Simulation summary

* strontium mercury telluride SrHgTe2 [C2/m]: HSE06 hybrid DFT theoretical band gap E_g 1.84 eV
* K-Ca-Bi compound KCaBi [P4/nmm]: r²SCAN+rVV10 crystal density 3.99 g/cc, decomposition energy (negative if stable) 9 meV atom⁻¹, cohesive energy (E_coh) 2.76 eV atom⁻¹
* manganese chromium oxide MnCr2O6 [P-1]: r²SCAN+U decomposition energy (negative if stable) 35 meV atom⁻¹
* LiMn2(PO4)2 [P1]: r²SCAN+U crystal density 3.65 g/cc
* Te4O11F2 [C2221]: r2SCAN meta-GGA magnetic moment per atom 0.00 μB/atom
* potassium iron oxide KFeO2 [I-42d]: HSE06 hybrid DFT theoretical band gap E_g 4.62 eV
* barium silver titanium selenide BaAg2TiSe4 [Ama2]: r2SCAN meta-GGA volume per atom 28.2 Å³ per atom
* thallium silver sulfide TlAg3S2 [P-3m1]: HSEsol volume per atom 25.1 Å³ per atom; vs experiment: TlAg3S2 (Pbcn): volume 21.01 Å³/atom (diffraction)
* lead hafnium nitride PbHfN2 [P4/nmm]: r2SCAN meta-GGA volume per atom 16.1 Å³ per atom
* cristobalite-type BPO4, wavelength: 1064: at 1064 nm, r²SCAN carried to HSE06's gap by Miller's rule highest phase-matchable effective SHG coefficient at 1064 nm 0.00 pm/V, nonlinear optical figure of merit d²/n³ for phase matching at 1064 nm 0.00 pm²/V², powder SHG coefficient at 1064 nm 0.60 pm/V, maximum second-order NLO coefficient d with the second harmonic co-polarized with the 1064 nm pump 0.82 pm/V
* thallium zinc indium fluoride TlZn2InF6 [Fm-3m]: PBE0 theoretical minimum direct band gap 4.58 eV, crystal density 6.55 g/cc, decomposition energy (negative if stable) 52 meV atom⁻¹
* Y-Rh-Al compound YRh2Al3 [P6/mmm]: r2SCAN meta-GGA volume per atom 17.0 Å³ per atom
* V2Ga3 [P4/m]: r2SCAN meta-GGA shear modulus 76 GPa, Young's modulus E 195 GPa
* Cs2TlTaSe4 [I-42m]: r²SCAN+rVV10 bulk elastic modulus 18 GPa
* palladium platinum silicide PdPtSi [I-4m2]: r2SCAN meta-GGA formation energy from the elements -0.72 eV atom⁻¹
* In3O4F [C2/m]: an optimally tuned hybrid (PBE-based) tuned short-range exact-exchange admixture 20.5 %, spread of the Wannier function used for tuning 1.17 Å²